[r²SCAN] Y3PtCu3 [Imm2]: DOS at EF with SOC = 0.74 per eV per atom, E_coh with spin-orbit coupling = 4.65 eV atom⁻¹
[r²SCAN] Ti3Co2Rh [#123]: Bader partial charge averaged over Ti sites = 1.35 e, Bader partial charge averaged over Co sites = -1.28 e, Bader partial charge averaged over Rh sites = -1.50 e
[r²SCAN] ScCu2Zn10 [#69]: stiffness coefficient c11 = 150 GPa, stiffness coefficient c12 = 71.3 GPa, stiffness coefficient c13 = 79.8 GPa, stiffness coefficient c22 = 170 GPa, stiffness coefficient c23 = 80.8 GPa, stiffness coefficient c33 = 162 GPa
[r²SCAN] Co4AuAl5 [#123]: incompressibility = 170 GPa
[r2SCAN+U] Mn2P5O16 [#13]: heat of formation = -2.29 eV atom⁻¹
[r²SCAN] Pd5SnAs [P4/mmm], 119Sn Mössbauer spectrum: Sn isomer shift δ (vs. CaSnO3 or SnO2) = 1.56 mm/s, QS(Sn) = -0.04 mm/s, Vzz(Sn) = 0.46 ×10²¹ V/m², tin electric field gradient (EFG) asymmetry parameter = 0.00
[r2SCAN+rVV10] Ag2HgSiSe3S [#8]: stiffness coefficient c44 = 15.2 GPa, stiffness coefficient c55 = 18.2 GPa, stiffness coefficient c66 = 7.8 GPa, stiffness coefficient c15 = 2.2 GPa, stiffness coefficient c25 = 2.9 GPa, stiffness coefficient c35 = 2.3 GPa
[HSE] ScVO4 [#13]: calculated lowest direct bandgap = 3.55 eV, calculated band gap including spin-orbit coupling = 3.38 eV [measured: ScVO4 (I41/amd): optical gap 3.49 eV (77 K, lowest band of the luminescence excitation spectrum)]